Simulation summary

PBE0@PBE run on trigonal Cd₂SeTe (P3m1), neutral V_Te defect, 36-atom supercell at +1.5% (0001) epitaxial strain finished: calculated widest gap near the Fermi level = 2.069 eV, calculated gap between filled and empty levels = 2.069 eV
DFT-PBEsol run on rutile-type nickel fluoride, neutral Fᵢ defect, 24-atom host supercell finished: calculated widest gap near the Fermi level = 0.355 eV, calculated gap between filled and empty levels = 0.184 eV; vs experimental value: undoped NiF2 (P42/mnm): band gap = 9.0 eV
PBEsol+D3(BJ) run on tetragonal Zn₃HgS₄ (P4̄m2), neutral S_Hg defect, biaxial ε∥ = +1.2%, (001) plane in the ordered lattice's basis, cell size 32 atoms finished: calculated widest gap near the Fermi level = 0.914 eV, calculated gap between filled and empty levels = 0.914 eV
DFT-r2SCAN run on spinel cadmium indate (Fd3̄m) finished: calculated widest gap near the Fermi level = 1.532 eV, calculated gap between filled and empty levels = 1.532 eV
BLYP+D3 run on alpha-gallium oxide (R3̄c), neutral V_Ga defect, 40-atom host supercell finished: calculated widest gap near the Fermi level = 2.794 eV, calculated gap between filled and empty levels = 0.000 eV; vs experimental value: undoped Ga2O3 (α, corundum, R-3c): band gap = 5.1 eV
r2SCAN+D3(BJ) run on monoclinic ZrHfS₄ (P2/m), neutral Sᵢ defect, 24-atom host supercell finished: calculated widest gap near the Fermi level = 1.390 eV, calculated gap between filled and empty levels = 1.390 eV
AM05 run on monoclinic Mg₄CdS₅ (Cm), neutral V_S defect (site 4 of 5), 30-atom host supercell finished: calculated widest gap near the Fermi level = 2.366 eV, calculated gap between filled and empty levels = 2.366 eV
HSE06@PBE run on Sn2SeS3 (P-3m1), neutral S vacancy, 36-atom cell finished: calculated widest gap near the Fermi level = 1.110 eV, calculated gap between filled and empty levels = 1.110 eV
HSE06@PBE run on GaAlN2 (Pmc21), neutral H interstitial, 32-atom cell (remark: doubtful) finished: calculated widest gap near the Fermi level = 1.958 eV
HSEsol run on monoclinic SnGe₂Si₃N₈ (Pm) finished: calculated widest gap near the Fermi level = 3.738 eV, calculated gap between filled and empty levels = 3.738 eV
mBJ run on Ge3Si3N8 (P-6) finished: calculated widest gap near the Fermi level = 4.391 eV, calculated gap between filled and empty levels = 4.391 eV
HSE06@PBE run on monoclinic YNbO₄ (yttrium niobate) (P2₁), neutral V_O defect (next to 2 Nb, 4 O and 2 Y), 24-atom host supercell finished: calculated widest gap near the Fermi level = 3.504 eV, calculated gap between filled and empty levels = 1.059 eV; vs experimental value: undoped YNbO4 (monoclinic fergusonite, C2/c): band gap = 4.56 eV (powder, 300 K, diffuse reflectance)
DFT (LDA) run on trigonal TaK₃Sb₂O₉ (P3̄m1), neutral V_Sb defect, 30-atom host supercell finished: calculated widest gap near the Fermi level = 1.951 eV, calculated gap between filled and empty levels = 0.000 eV
HSE06@PBE run on rhombohedral ZnMgGe₂O₆ (R3), neutral Ge_Mg defect, 40-atom host supercell finished: calculated widest gap near the Fermi level = 2.631 eV, calculated gap between filled and empty levels = 2.396 eV
PBE+D3(BJ) run on Sn2PtS2Se4 (Cm), Cl substituting for S (next to 2 Pt and 1 Sn), 1 in 6 finished: calculated widest gap near the Fermi level = 0.288 eV, calculated gap between filled and empty levels = 0.000 eV
PBE+D3(BJ) run on orthorhombic PbSi₃C₄ (Pmm2), neutral Cuᵢ defect, 32-atom host supercell finished: calculated widest gap near the Fermi level = 0.935 eV, calculated gap between filled and empty levels = 0.000 eV
DFT-HSE06 run on Mg2TiGeO6 (R3), N substituting for O (site 2 of 2), 1 in 24 (remark: doubtful) finished: calculated widest gap near the Fermi level = 2.893 eV
DFT-PBE run on orthorhombic Ta₂O₅ (tantalum pentoxide) (Cmmm), Nb_Ta defect, 1 of 8 replaced finished: calculated widest gap near the Fermi level = 1.992 eV, calculated gap between filled and empty levels = 1.992 eV; vs experimental value: undoped Ta2O5 (Amm2): band gap = 4.0 eV (powder, diffuse reflectance)
PBE+D3(BJ) run on trigonal GaIn₃Se₄ (P3m1) finished: calculated widest gap near the Fermi level = 0.360 eV, calculated gap between filled and empty levels = 0.360 eV
WC run on rhombohedral HgMgTe₂ (R3m), neutral V_Mg defect, 28-atom host supercell finished: calculated widest gap near the Fermi level = 0.320 eV, calculated gap between filled and empty levels = 0.000 eV
DFT-r2SCAN run on corundum-type indium oxide (R3̄c), neutral Hᵢ defect, 40-atom host supercell finished: calculated widest gap near the Fermi level = 1.704 eV, calculated gap between filled and empty levels = 0.000 eV; vs experimental value: undoped In2O3 (corundum (α), R-3c): optical gap = 3.7 eV
PBE0 run on tetragonal AgNaSe (P4/nmm), neutral Ag_Na defect, 24-atom host supercell finished: calculated widest gap near the Fermi level = 1.587 eV, calculated gap between filled and empty levels = 1.587 eV
vdW-DF-C09 run on orthorhombic LiNiVO₄ (lithium nickel vanadate) (Cmcm) finished: calculated widest gap near the Fermi level = 0.758 eV, calculated gap between filled and empty levels = 0.758 eV
DFT-PBEsol run on cinnabar mercury telluride, at a (0001) biaxial strain of +2.25% finished: calculated widest gap near the Fermi level = 0.393 eV, calculated gap between filled and empty levels = 0.393 eV; vs experimental value: unstrained HgTe (F-43m): band gap = 0.0 eV (300 K)
HSE06@PBE run on tetragonal Ba₂F₂BrCl (P4mm), neutral V_F defect, 24-atom host supercell finished: calculated widest gap near the Fermi level = 4.630 eV, calculated gap between filled and empty levels = 1.080 eV, net spin moment of the cell = 1 μB, largest spin moment on one atom = 0.029 μB
PBE0@PBE run on monoclinic AlGa₃As₄ (Cm), neutral Ga_Al defect, 32-atom host supercell finished: calculated widest gap near the Fermi level = 1.690 eV, calculated gap between filled and empty levels = 1.690 eV; vs experimental value: Ga0.75Al0.25As (alloy, F-43m): band gap = 1.81 eV (film, 300 K, direct, reflectivity)
HSE06@PBE run on trigonal Zn₂CdMgS₄ (P3m1), neutral Zn_Cd defect, 32-atom host supercell finished: calculated widest gap near the Fermi level = 2.853 eV, calculated gap between filled and empty levels = 2.853 eV
r2SCAN+D3(BJ) run on InGaS2 (P-6m2) finished: calculated widest gap near the Fermi level = 1.471 eV, calculated gap between filled and empty levels = 1.471 eV
rev-vdW-DF2 run on α-beryllium bromide finished: calculated widest gap near the Fermi level = 5.119 eV, calculated gap between filled and empty levels = 5.119 eV
DFT-PBEsol run on trigonal AlInSb₂ (P3m1), neutral V_In defect, 36-atom host supercell finished: calculated widest gap near the Fermi level = 0.273 eV, calculated gap between filled and empty levels = 0.000 eV
HSE03 run on rhombohedral Al₃GaMg₂O₈ (R3̄m), neutral Ga_Mg defect, 28-atom host supercell (remark: doubtful: the moment doesn't fit the electron count, so bands are partly filled on this k-mesh) finished: calculated widest gap near the Fermi level = 4.651 eV, calculated gap between filled and empty levels = 0.000 eV, net spin moment of the cell = 0.778 μB, largest spin moment on one atom = 0.111 μB
rVV10 run on rhombohedral SnGeSeTe (R3m) finished: calculated widest gap near the Fermi level = 0.229 eV, calculated gap between filled and empty levels = 0.229 eV